Computed values

Compound	Symmetry	Theory	Bulk modulus B [GPa]	lab value
CaPtF6 (calcium hexafluoroplatinate)	P-31c	r2SCAN	24	-
Ta4NbGeB2	I4/mcm	r2SCAN	245	-
Ta2V3Fe	R-3m	r2SCAN	208	-
BaPd2Si2	Cmcm	r2SCAN	63	-
CaGa2P2	P6_3/mmc	r2SCAN	72	-
C8H16Cl2S2Se	C2/c	r2SCAN+rVV10	14	-
Heusler SmAu2In	-	r2SCAN	98	-
La2CoRu2	Immm	r2SCAN	96	-
Tl6TeO12	R-3	r2SCAN	137	-
ZrFe6Ge6	P6/mmm	r2SCAN	144	-
LaMg2Ni9	R-3m	r2SCAN	140	-
NiZn4	I4/m	r2SCAN	124	-
Hf3Co2Rh	P4/mmm	r2SCAN	164	-
SrCuIn2	Cmcm	r2SCAN	46	-
Ni2PdGa2	P4/mbm	r2SCAN	168	-
InTe (indium monotelluride)	C2/m	r2SCAN+rVV10	24	InTe (I4/mcm): bulk modulus 28.7 GPa (high-pressure diffraction)
BaAg4Zn2	I4/mmm	r2SCAN	65	-
Mg2In8Bi	P4/mmm	r2SCAN	42	-
ordered ZrGe0.5Si0.5	P2_1/m	r2SCAN	141	-
Sc3CuSn3	C2/m	r2SCAN	80	-
Er5Ni3Al3Ge4	Pmmn	r2SCAN	110	-
SrAgAuAl2	Imm2	r2SCAN	69	-
CmPt2	Fd-3m	r2SCAN	172	-
Zr3Cu4Al2	C2/m	r2SCAN	127	-